Simulation summary

In2GaP3 (P3m1), +0.75% uniaxial strain along [0001]; GLLB-SC; calculated E$_{gap}$: 1.29 eV
beta-NaS, +1% [0001] uniaxial strain; PBE+D3(BJ); calculated E$_{gap}$: 1.22 eV
ordered In$_{0.5}$GaAl$_{0.5}$O$_{3}$ (R3, No. 146); PBEsol+D3(BJ); calculated E$_{gap}$: 2.63 eV
monoclinic InSe (C2/m); AM05; calculated E$_{gap}$: 0.56 eV; vs lab value: InSe (phase not stated): band gap = 1.2 eV (approximate)
ordered TaPtS$_{2.5}$Se$_{1.5}$ (Pm, No. 6); HSE06 hybrid DFT; calculated E$_{gap}$: 0.00 eV
wurtzite AlN (P63mc); GW (G₀W₀@PBE); calculated E$_{gap}$: 5.65 eV; vs lab value: band gap = 6.2 eV (2H, 300 K)
GaHgO$_{2}$ (Cmmm, No. 65); WC; calculated E$_{gap}$: 0.26 eV
ScGaSi2O7 (C2); PBE0; calculated E$_{gap}$: 6.86 eV
K$_{3}$TeF (Pm-3m, No. 221), -1.2% equibiaxial strain in (001); PBE+D3(BJ); calculated E$_{gap}$: 2.57 eV
ordered SrTi$_{0.5}$Zr$_{0.5}$Se$_{3}$ (P4/mmm, No. 123); LAK; calculated E$_{gap}$: 0.00 eV
ordered WSe$_{1.75}$Te$_{0.25}$ (Pm, No. 6); rev-vdW-DF2; calculated E$_{gap}$: 0.89 eV
Al$_{4}$Ga$_{2}$As$_{3}$Sb$_{3}$ (Cm, No. 8); BLYP (remark: doubtful: the gap is so narrow that the bands may be crossed or inverted); calculated E$_{gap}$: 0.03 eV
1T-HfS$_{2}$; GW (G₀W₀@PBE); calculated E$_{gap}$: 1.72 eV; vs lab value: band gap = 2.0 eV (1T layered)
Nb$_{2}$HfCN$_{2}$ (C2/c, No. 15); GGA-PBEsol; calculated E$_{gap}$: 0.00 eV
Si$_{2}$GeO$_{6}$ (C222, No. 21), (001)-plane biaxial strain: +3%, cell clamped out of plane; HSE06@PBE; calculated E$_{gap}$: 5.93 eV
Pb3WO5BrCl (Cmcm), -2% biaxial strain in the (010) plane; PBEsol0; calculated E$_{gap}$: 3.93 eV